First-principles data

According to DFT-PBE, a neutral missing Ge atom (next to 2 Ge and 2 Si) in SnSi2Ge3 in Imm2, orthorhombic (30-atom cell, from the pure elements) has a formation enthalpy of 2.71 eV.
According to DFT (LDA), the (010) face of C54 titanium disilicide (10.2 Å film) (remark: doubtful: it includes the strain energy of another functional's geometry) has an E_surf of 2.38 J m⁻².
According to RPBE, TiNbGe2 in Cmmm, orthorhombic has a N(E) within ~0.2 eV of EF of 0.518 states/eV per atom and a ⟨vF⟩ of 4.219 10⁵ m/s.
At the DFT (LDA) level, a neutral Nb interstitial in ilmenite-type LN in R-3, rhombohedral (40-atom cell) shows a computed width of the largest electronic gap close to EF of 1.929 eV and a computed energy gap between occupied and unoccupied states of 0.000 eV. As measured, undoped LiNbO3 (R3c) has a band gap of 4.19 eV (ultraviolet reflectivity).
At the DFT-r2SCAN level, HfNbGe4 in F222, orthorhombic shows a N(E) within ~0.4 eV of EF of 0.296 states/eV per atom.
According to DFT-PBE, the (11-20) surface of Li2ZnSi3 in P3m1 (8.1 Å film) has a workfunction of 4.06 eV.
At the DFT-PBEsol level, the (010) face of MoFeAl6 in C2/m, monoclinic (3.6 Å film) (remark: doubtful) shows a N(E) within ~0.2 eV of EF of 0.764 states/eV per atom.
At the DFT-PBE level, D024 TiNi3 shows a volume of 11.7 Å³ per atom. Measurements on it find a volume of 11.67 Å³/atom (diffraction).
At the SevenNet-0+D3(BJ) (machine-learned potential) level, TaNbO5 in P1, triclinic shows an energy of mixing ΔE_mix (reference states: Ta2O5 and Nb2O5, both in space group Cm) of 1.943 meV atom⁻¹.
At the DFT-PBE level, the (10-10) face of AgTiGe in P-62m, hexagonal (5.8 Å film) shows a workfunction of 3.85 eV.
At the DFT-PBEsol level, the (111) face of Ti3Ag in Pm-3m, cubic (9.3 Å film) shows an E_surf of 1.90 J m⁻².
According to rev-vdW-DF2, a Cl-for-S substitution in Hf2Si2SeS in P4mm, tetragonal (1 in 4) (remark: doubtful: it includes the strain energy of another functional's geometry) has a substitution energy E_sub of 0.96 eV.
According to MACE-MPA-0 (machine-learned potential), gallium(III) nitride (GaN) has a formation enthalpy of -0.54 eV atom⁻¹. Measurements on GaN (P63mc) find a formation enthalpy of -0.67 eV per atom (a quantity whose measured values have been debated).
According to vdW-DF-C09, a (110)-cut slab of Li2AgCd (about 9 Å thick) has a N(E) within ~0.2 eV of EF of 0.518 states/eV per atom.
According to DFT-PBE, a sheet of FeAsTe3 has a maximum local spin moment of 0.743 μ_B.
According to PBE+D3(BJ), neutral Se on the W site (next to 6 Se) in WSeTe in P-6m2, hexagonal (24-atom cell) has a mean outward NN displacement Δr around the defect of 0.098 Å and a largest displacement magnitude among host-lattice atoms of 0.164 Å.